DFT results

crystal; space group; case; theory; remark; highest zone-center phonon frequency [cm⁻¹]; experimental value
hexagonal zinc sulfide (ZnS); P63mc; external pressure of 10 GPa; r2SCAN; without LO-TO splitting; 389; ZnS (F-43m) at ambient pressure: highest zone-centre phonon = 277.5 cm⁻¹ (16 K, Raman scattering)
orthorhombic MgRuGa intermetallic; Pmmm; ε_biax = +0.8% in the (100) plane; SG4; without LO-TO splitting; 317; -
monoclinic tin zinc oxide (Sn2ZnO3); C2/m; -; MACE-MPA-0 (machine-learned potential); without LO-TO splitting; 561; -
tetragonal SrMg2Bi2 intermetallic; I4/mmm; ε_biax = +2% in the (001) plane; SevenNet-l3i5+D3(BJ) (machine-learned potential); without LO-TO splitting; 213; -
orthorhombic Al3BP3Sb; Amm2; -; PBEsol; without LO-TO splitting; 604; -
LuScIn2N4; P2/m; -; r2SCAN; without LO-TO splitting; 609; -
Sr2PdSe; R-3m; -; PET-OMat-S (machine-learned potential); without LO-TO splitting; 150; -
Sc2N; I41/amd; -; PET-OMat-S (machine-learned potential); without LO-TO splitting; 439; -
trigonal O6PtSeSr; P312; -; PBEsol; without LO-TO splitting; 692; -
tetragonal CuLa2LiO2Te2; P-4m2; -; r2SCAN; without LO-TO splitting; 426; -
B11 CuTi; -; ε_biax = +1.5% in the (110) plane; r2SCAN; without LO-TO splitting; 303; -
NS; P21/c; at 3 GPa; rev-vdW-DF2; without LO-TO splitting; 913; -